Simulation summary

tetragonal Pd5AgSi (P4/mmm), Pt_Pd defect (12-fold site), substituted fraction x = 1/20 by PBEsol → substitution energy E_sub 0.2 eV
trigonal Sn2BO3Br (P321) by MGGAC → hole effective mass (harmonic mean over directions) 0.990 m₀
triclinic Ag2CuAsO4 (P1) by HSE06 → calculated largest Eg near the Fermi energy 1.144 eV, calculated energy gap between occupied and unoccupied states 1.144 eV
SrSbS2I (P21/m) by r2SCAN (remark: doubtful: it includes the strain energy of another functional's geometry) → ΔHf -1.3 eV/atom
orthorhombic VGa2O4 (Imma), Vac_O× defect (next to 2 Ga and 2 V), pure-element reservoirs, 28-atom supercell by r2SCAN → ΔEf 4.4 eV
namansilite (NaMnSi2O6) by PBEsol → volume per atom 11 A^3/atom [lab value: volume 10.60 Å³/atom (diffraction)]
orthorhombic Ba3Al2Sn2 (100) surface (Immm), 4.6 Å slab by PBEsol → work function Φ 2.6 eV
Hf2SnS5Se, V_Hf× defect (next to 6 S) in a sheet, calculated in a cell of 27 atoms by PBEsol → calculated largest Eg near the Fermi energy 0.925 eV, calculated energy gap between occupied and unoccupied states 0.925 eV
rhombohedral ZnNbF6 (R-3) by vdW-DF-C09 (remark: doubtful: the average over energy may be far from the value at the Fermi level itself, and can even change the other way) → density of states N(E) averaged over approximately EF ± 0.4 eV 0.981 states/eV per atom
CsBiSe2 (R-3m), Sn substituting for Bi, 1 in 7 by r2SCAN → calculated largest Eg near the Fermi energy 0.810 eV, calculated energy gap between occupied and unoccupied states 0.288 eV
orthorhombic Th2Al2C3 (Pnnm), La_Th defect, substituted fraction x = 1/8 by r2SCAN → density of states N(E) averaged over approximately EF ± 0.4 eV 0.202 states/eV per atom
tetragonal ScCoNiGe2 (I-4m2) by HSE06 → net magnetic moment μ 0.3 Bohr magnetons per atom